DFT results

According to GGA-PBEsol, the (100) surface of iridium platinum germanide IrPtGe2 (Pmn21, #31) (5.5 Å film) (remark: doubtful) has a density of states within about 0.2 eV of the Fermi level of 0.520 states/eV per atom.
According to PBE+D3(BJ), the tantalum palladium sulfide Ta2PdS6 (C2/m, #12) has a lattice constant a of 11.59 Å, a lattice constant b of 3.245 Å, a lattice constant c of 9.840 Å, a density of 6.532 g/cm³, a mean distance to the nearest neighbour of 2.400 Å and a β of the conventional cell of 114.8 °. Experimentally, it has a = 11.787, b = 3.272, c = 9.971 Å (diffraction, on the paper's own axes).
At the GGA-PBEsol level, a Bi dopant on a S site in ordered W0.5Mo0.5S0.5Se1.5 (P3m1, #156) (1 in 4) shows a computed widest gap near the Fermi level of 0.725 eV and a computed gap between filled and empty levels of 0.000 eV.
According to GGA-PBE, a thin (0001)-oriented layer of Ag (metallic silver) (about 7 Å thick) has a work function of 4.5 eV.
At the PET-OMAD-S (machine-learned potential) level, the platinum palladium silicide PtPdSi2 (Pmc21, #26) shows a shear modulus (Hill average) of 60.49 GPa, a Young's modulus (Hill average) of 162.4 GPa, a Poisson's ratio (Hill average) of 0.342, a longitudinal speed of sound in a polycrystal of 4.998 km/s, a transverse speed of sound in a polycrystal of 2.447 km/s and an elastic Debye temperature of 334.0 K.
According to SevenNet-0 (machine-learned potential), BiTaTe4 (Pmn21) (remark: doubtful: it relaxed to a cell whose proportions differ from the given one's by over 8%) has a formation energy of -0.3 eV per atom.
According to GGA-PBEsol, the (001) surface of SrPtIn2 intermetallic (Cmcm, #63) (12.0 Å film) has a work function of 3.7 eV.
According to RPBE, ordered AlP0.5Sb0.5 (R3m, #160) has a computed widest gap near the Fermi level of 0.452 eV and a computed gap between filled and empty levels of 0.452 eV.
At the HSE06@PBE level, CaMoO4 (calcium molybdenum oxide) (I41/a, #88) shows a computed band gap of 5.2 eV. Experimentally, it has a band gap of 4.76 eV (single crystal, optical absorption edge).
According to HSE06@PBE, magnesium aluminium oxide spinel has a computed widest gap near the Fermi level of 6.845 eV and a computed gap between filled and empty levels of 6.845 eV.
According to r²SCAN, the ordered Hf0.5Zr0.5O2 (100) surface (P21, #4) (10.2 Å film) has a surface energy of 1.8 J/m².
According to GGA-PBEsol, the (100) surface of indium gallium arsenide In2GaAs3 (Imm2, #44) (8.5 Å film) has an electron affinity of 4.0 eV.